Calculated properties

Task: estimate the HSEsol result for Al at the Ga position (site 2 of 6) in Ga4AsSb3 (space group Cm, No. 8) (3.12% Al doping).
Answer: calculated maximum gap around the Fermi energy 0.880 eV and calculated HOMO-LUMO gap 0.880 eV
In the lab, undoped GaAs0.25Sb0.75 (alloy, F-43m) shows a band gap of 0.68 eV (polycrystal, 300 K, optical).

Q: What does PBEsol give for a neutral H interstitial in BaLa2Te4 (space group Cmcm) (28-atom cell)?
A: The calculated maximum gap around the Fermi energy is 0.292 eV and the calculated HOMO-LUMO gap is 0.000 eV.

Q: What does HSE06 give for zinc-blende mercury sulfide?
A: The calculated maximum gap around the Fermi energy is 0.450 eV and the calculated HOMO-LUMO gap is 0.450 eV.
When HgS (F-43m) is measured, the optical gap is 0.54 eV (film, absorption edge from transmission and reflection).

Q: What does LDA give for Si at the B position in Ca2BN2F (space group Pnma, No. 62) (substituted fraction x = 1/8) (remark: doubtful)?
A: The calculated maximum gap around the Fermi energy is 1.030 eV.

Task: estimate the DD-r2SCANH result for Pb substituting for Ga (site 1 of 2) in In3Ga2AlN6 (space group R3) (1 in 4) (remark: doubtful).
Answer: calculated maximum gap around the Fermi energy 0.519 eV

Q: What does DD-PBE0 give for TeP2O6F2 (space group P-3, No. 147)?
A: The calculated maximum gap around the Fermi energy is 6.391 eV and the calculated HOMO-LUMO gap is 6.391 eV.

Q: What does HSE06+D3(BJ) give for Zr substituting for Sc in ScBr2I (space group C2/m) (1 in 8)?
A: The calculated maximum gap around the Fermi energy is 2.095 eV, the calculated HOMO-LUMO gap is 1.295 eV, the total magnetic moment per cell is 1 Bohr magnetons and the maximum local spin moment is 0.586 Bohr magnetons.

Q: What does DD-RSH-CAM give for the neutral Al self-interstitial in FeAlF6 (space group P-31c, No. 163) (48-atom host supercell) (remark: doubtful)?
A: The calculated maximum gap around the Fermi energy is 4.528 eV.